VO2, (100) film, about 11 Å thick
functional: RPBE
magnetic moment: 0.33 μB per atom

Cl2 Ga1 Ni1 S2, freestanding sheet
functional: HSE06
remark: doubtful: a missing or small moment may come from starting with too little spin, or none
magnetic moment: 0.00 μB per atom

Cr1 Si1 Te3 (space group R-3)
functional: PBE
magnetic moment: 0.60 μB per atom
expt.: saturation moment per atom = 0.56 μB (single crystal, 2 K, vibrating sample magnetometry)

Fe1 Sb1 (space group P6_3/mmc)
functional: PBE
magnetic moment: 0.63 μB per atom

Cr2Se2Te (space group R3m)
functional: TPSS
magnetic moment: 1.20 μB per atom

CdCr2Se4 spinel
functional: PBEsol+U
magnetic moment: 0.86 μB per atom
expt.: saturation moment per atom = 0.8443 μB (single crystal, 4.5 K, dc saturation magnetization at 60 kOe)

O4 Ti1 V1 (space group Cmmm)
functional: vdW-DF2
magnetic moment: 0.17 μB per atom

Co1 Cu2(001) (space group I4/mmm), film 5.6 angstroms in thickness
functional: PBE
magnetic moment: 0.56 μB per atom

Mn1 P1, film, in (100) orientation,, ~8 Å thick, outermost P replaced by B
functional: LDA
remark: doubtful
magnetic moment: 0.18 μB per atom

Ru2FePb (space group Fm-3m)
functional: PBE
magnetic moment: 1.05 μB per atom

Mn3Sn, (0001) film, about 8 Å thick, with Fe for the outermost Mn
functional: vdW-DF-C09
magnetic moment: 1.35 μB per atom

Al1 Co1, film, in (001) orientation,, thickness ≈ 12 Å, indices referred to the ordered cell
functional: r2SCAN
magnetic moment: 0.50 μB per atom

As2 Fe2 K1(101) (space group I4/mmm), film 3.6 angstroms in thickness
functional: LDA
magnetic moment: 0.86 μB per atom

Ag1 Al2 Co1 (space group P4/mmm)
functional: vdW-DF-C09
magnetic moment: 0.09 μB per atom

Br1 Cr1 S1, freestanding sheet
functional: rev-vdW-DF2
magnetic moment: 1.00 μB per atom

Fe2 Ga4 Ge4 Mo1 W1 (space group I-42m)
functional: AM05
magnetic moment: 0.39 μB per atom

Co1 Fe1(10-10) (space group R-3m), film 4.3 angstroms in thickness
functional: PBE
magnetic moment: 2.24 μB per atom

γ′-Ni3Al (space group Pm-3m), (111) surface, 6.1 Å film
functional: optB88-vdW
magnetic moment: 0.16 μB per atom

O4 Ta1 Ti1(010) (space group Cmmm), film 3.4 angstroms in thickness
functional: PBE
magnetic moment: 0.17 μB per atom

L12 TiCo3 (space group Pm-3m), (111) surface, 10.2 Å film
functional: PBEsol
magnetic moment: 0.72 μB per atom

L12 Ni3Fe(111) (space group Pm-3m), film 8.1 angstroms in thickness
functional: LDA
magnetic moment: 1.17 μB per atom

CdCl2-type CoCl2, freestanding sheet, 2-layer slab
functional: LDA
magnetic moment: 1.00 μB per atom

Fe1 Mn1(110) (space group Pm-3m), film 3.9 angstroms in thickness
functional: PBEsol
remark: doubtful
magnetic moment: 0.68 μB per atom

Co1 Fe4 Mn1 O8 (space group F-43m)
functional: PBEsol
remark: doubtful
magnetic moment: 0.86 μB per atom
expt.: Co0.5Mn0.5Fe2O4 (Fd-3m): saturation moment per atom = 0.53 μB (nanostructure, 4.2 K, VSM to 12 T)

Co2 Fe1 (space group Cmcm)
functional: PBEsol
magnetic moment: 1.84 μB per atom

As1 Fe2 I1 (space group P4mm), freestanding sheet, 2-layer slab
functional: LDA
magnetic moment: 1.18 μB per atom

Fe2 Ni1 Ru1(110) (space group P4/mmm), film 4.2 angstroms in thickness
functional: PBE
remark: doubtful: the cells may differ in a second way, such as a distortion that only some of them made, so their differences needn't come from the stated change
magnetic moment: 1.50 μB per atom

Sb1 Sc1, film, in (001) orientation,, ~12 Å thick, outermost Sc replaced by Gd
functional: LDA (VWN)
magnetic moment: 1.74 μB per atom

Eu1 S1(110) (space group Fm-3m), film 12.1 angstroms in thickness
functional: r2SCAN
magnetic moment: 3.50 μB per atom

Co1 Pd1(11-20) (space group R-3m), film 8.0 angstroms in thickness
functional: LDA
magnetic moment: 1.10 μB per atom

Al1 Co1 In1 Mn1 (space group Imma)
functional: r2SCAN
magnetic moment: 1.11 μB per atom

Cl8 Li5 Mn1 Na1 (space group Immm)
functional: HSE06
magnetic moment: 0.33 μB per atom